Calculated properties

HSE predicts that orthorhombic Mg3WN4 in Cmcm has a computed E_gap of 4.22 eV.
HSE predicts that CaCdO2 in I41/amd has a computed E_gap of 2.52 eV. As measured, Cd0.5Ca0.5O (alloy, Fm-3m) has an optical gap of 2.83 eV.
HSEsol predicts that tetragonal Li2BaGeSe4 in I-42m has a computed E_gap of 2.19 eV. Measurements on it find a band gap of 2.4 eV (powder).
r2SCAN+U+rVV10 predicts that Na2CuV2F14 in P21/c has a computed E_gap of 0.84 eV.
r²SCAN gives orthorhombic Ba3Ti2Tc2O11 in Cmm2 a computed E_gap of 1.08 eV.
r2SCANh predicts that orthorhombic Cr2VO6 in Pna21 has a computed E_gap of 0.56 eV.
DD-r2SCANH with spin-orbit coupling gives monoclinic CdAl2SeS3 in Pc a computed E_gap of 4.48 eV.
HSEsol gives orthorhombic CsBeAuS2 in Fmmm a computed E_gap of 2.00 eV.
r2SCAN+rVV10 gives monoclinic ZrMoI7 in C2/m a computed E_gap of 1.40 eV.
r2SCAN0 gives tetragonal dipotassium tetrafluorozincate (K2ZnF4) in I4/mmm a computed E_gap of 8.03 eV.
r2SCAN+U predicts that monoclinic Cs2CaCoO4 in P21/m has a computed E_gap of 1.87 eV.
HSE predicts that orthorhombic potassium metaaluminate (KAlO2) in P212121 has a computed E_gap of 5.88 eV.
r²SCAN predicts that orthorhombic CmPt in Pnma has a computed E_gap of 0.00 eV.
HSE gives BaCaAsF in P4/nmm a computed E_gap of 2.17 eV.
GGA-PBEsol gives tetragonal CsTiF4 in P4/mmm a computed E_gap of 0.00 eV.
HSE predicts that LiVO2F2 in I41md has a computed E_gap of 2.91 eV.
HSEsol gives RbMgSb in P-6m2 a computed E_gap of 1.30 eV.
HSE predicts that Co2VO5 in C2/c has a computed E_gap of 2.62 eV.
HSE gives trigonal AgYTe2 in P-3m1 a computed E_gap of 1.15 eV.
DD-r2SCANH with spin-orbit coupling predicts that KBiF6 in Fm-3m has a computed E_gap of 10.32 eV.
DD-r2SCANH predicts that AlP3O9 in Pnma has a computed E_gap of 11.30 eV.
r2SCANh predicts that zinc-blende scandium monophosphide has a computed E_gap of 2.48 eV. In the lab, ScP (Fm-3m) shows a band gap of 1.1 eV.
DD-RSH-CAM with spin-orbit coupling predicts that orthorhombic indium monoiodide (InI) in Cmcm has a computed E_gap of 1.40 eV.
r²SCAN gives orthorhombic CuN2I in Pmn21 a computed E_gap of 2.19 eV.